ordered Sn0.2Si0.8C [Imm2, no. 44] (+0.5% (001) biaxial strain) was studied in LDA, where its hole effective mass mh* harmonically averaged over directions equals 0.595 mₑ.

ordered CdS0.5Se0.5 [P3m1, no. 156] (+1% (0001) biaxial strain) was studied in PBEsol, where its hole effective mass mh* harmonically averaged over directions equals 0.215 mₑ, its E_strained − E_unstrained equals 1.448 meV per atom and its mean in-plane stress (negative in compression) equals 0.875 GPa.

Within PBEsol, ZnBi2SnO6 [R3] (+0.5% uniaxial strain along [11-20]) is found to have a cell length a of 5.704 Å, a length of lattice vector c of 14.20 Å, a ρ of 8.654 g/cm³, a mean distance to the closest neighbouring atom of 2.092 Å, a d_min(O–first shell) of 2.032 Å and a first-shell O bond distance (max.) of 2.492 Å.

NbWMo2S8 [Pmm2, no. 25] was studied in r²SCAN+rVV10 (remark: doubtful: it includes the strain energy of another functional's geometry), where its formation energy per atom equals -1.07 eV per atom.

SrPbZr2O6 [P4/mmm, no. 123] was studied in r2SCAN, where its calculated bandgap energy equals 3.57 eV.

CdCl2-type CoCl2 was studied in mBJ, where its magnetic moment per atom equals 1.00 μB per atom.

SrAl4 [I4/mmm, no. 139] (+3% strain applied along the [001] axis) was studied in revPBE+D3(BJ), where its E_strained − E_unstrained equals 6.868 meV per atom and its tension-positive uniaxial stress equals 3.261 GPa.

ZnSnS2 [P4/nmm, no. 129] (pressure: 2 GPa) was studied in r²SCAN+rVV10 (remark: doubtful), where its length of lattice vector c equals 7.870 Å.

Within MACE-MPA-0 (machine-learned potential), ordered PbHf0.5Ti0.5O3 [I4/m, no. 87] (-1.5% strain applied along the [100] axis) is found to have an E_strained − E_unstrained of 1.802 meV per atom and a tension-positive uniaxial stress of -2.888 GPa.

cubic BaNbO3 was studied in r2SCAN, where its volume equals 13.8 Å³ per atom. As measured, it has a volume of 13.18 Å³/atom (diffraction).

TiN [Fm-3m, no. 225] (pressure: 9 GPa) was studied in MS2, where its stiffness matrix element C44 equals 177.5 GPa, its Poisson's ratio νH in the Hill approximation equals 0.237, its polycrystalline longitudinal sound velocity equals 10.73 km s⁻¹, its transverse acoustic velocity vT in polycrystalline form equals 6.298 km s⁻¹ and its θD from elastic constants equals 991.1 K. When TiN (Fm-3m) at ambient pressure is measured, the Poisson's ratio is 0.19 (polycrystal, 298 K), the longitudinal speed of sound is 9.4 km/s (Brillouin scattering) and the transverse speed of sound is 5.72 km/s (Brillouin scattering). When TiN (cubic, Fm-3m) at ambient pressure is measured, the C44 is 163 GPa. When TiN (rock-salt (B1), Fm-3m) at ambient pressure is measured, the Debye temperature is 636 K.

ordered Sn0.5Ge0.5O2 [Cmmm, no. 65] ((001) biaxial strain, ε∥ = +1.5%, ε⊥ = 0) was studied in PBEsol, where its E_strained − E_unstrained equals 5.709 meV per atom and its mean in-plane stress (negative in compression) equals 5.921 GPa.

hawleyite (CdS) ((110) biaxial strain, ε∥ = +1.5%, ε⊥ = 0) was studied in PBEsol, where its hole effective mass mh* harmonically averaged over directions equals 0.268 mₑ, its E_strained − E_unstrained equals 3.936 meV per atom and its mean in-plane stress (negative in compression) equals 1.958 GPa. As measured, unstrained CdS (wurtzite, zincblende) has a hole mass of 0.8 m_e (300 K).

Within PBEsol, Cu2NiSnS4 [I-4, no. 82] (-2.25% (001) biaxial strain) is found to have an εzz (z normal to the (001) plane) of 3.115 %.

Within PBE, GaP [R-3m, no. 166] (-0.8% (10-10) biaxial strain) (remark: doubtful) is found to have an electron band mass of 0.28 mₑ. In experiments on unstrained GaP (F-43m), the electron mass is 0.35 m_e (298 K).

Within AM05, CuAu-ordered InGaSb2 [P-4m2] is found to have a K0 of 44 GPa.